Simulation summary

the ZnCdMgO₃(112̄0) surface (space group P3m1, trigonal) (film thickness 9.4 Å) was studied in HSE06@PBE, where its calculated E_gap equals 2.23 eV.
A free-standing 2D crystal of ordered Hf₀.₇₅Ti₀.₂₅Se₂ (space group C2/m, monoclinic) (1 ML) was studied in PBE+D3(BJ) (remark: doubtful: the gap is so narrow that the bands may be crossed or inverted), where its calculated E_gap equals 0.07 eV.
Within PBE, Al₂InSb₃ (space group Imm2, orthorhombic) is found to have a calculated E_gap of 0.59 eV.
the SiGe₂N₄(010) surface (space group P2₁/m, monoclinic) (film thickness 7.6 Å) was studied in PBE0@PBE, where its calculated E_gap equals 3.03 eV.
Within HSEsol, Li₄AgNa₃S₄ (space group P4̄3m, cubic) is found to have a calculated E_gap of 3.21 eV.
The (100) surface of GaSn (space group I-4m2) (13.9 Å film) was studied in PBE, where its calculated E_gap equals 0.00 eV.
Ge₃Hf₃N₈ (space group C2, monoclinic) was studied in LAK, where its calculated E_gap equals 2.40 eV.
Within revTPSS, NaBiS2 (space group R-3m) is found to have a calculated E_gap of 1.53 eV. In experiments on NaBiS2 (alloy, Fm-3m), the band gap is 1.4 eV (nanostructure, optical absorption).
MoSiC₂ (space group P6₃mc, hexagonal) was studied in PBEsol, where its calculated E_gap equals 0.00 eV.
Within HSE06, BiRbO₂ (space group C2/c, monoclinic) is found to have a calculated E_gap of 3.16 eV.
Within PBEsol, the (010) surface of FeNbO4 (space group Cmmm) (10.1 Å film) (remark: not the ground state) is found to have a calculated E_gap of 0.00 eV. As measured, bulk FeNbO4 (alloy, Pbcn) has a band gap of 2.08 eV (photoelectrochemical spectral response).
A free-standing 2D crystal of ordered CrI₀.₅ClBr₁.₅ was studied in HSE06, where its calculated E_gap equals 2.97 eV.
the ZnSnMg₂O₄(110) surface (space group I4mm, tetragonal) (film thickness 10.9 Å) was studied in PBEsol, where its calculated E_gap equals 1.69 eV.
Within HSE06@PBE, the (010) surface of CaF2 (space group Pmc21) (4.2 Å film) is found to have a calculated E_gap of 8.37 eV. As measured, bulk CaF2 (fluorite, Fm-3m) has a band gap of 12.0 eV.
Within HSE06@PBE, the monoclinic zirconium(IV) oxide(010) surface (space group P2₁/c, monoclinic) (film thickness 5.2 Å) is found to have a calculated E_gap of 3.70 eV. Experimentally, bulk ZrO2 (P21/c) has a band gap of 5.5 eV.
Within HSE03, the ordered Hf₀.₅Zr₀.₅O₂(001) surface (space group P2₁/c, monoclinic) (film thickness 8.0 Å) is found to have a calculated E_gap of 4.60 eV.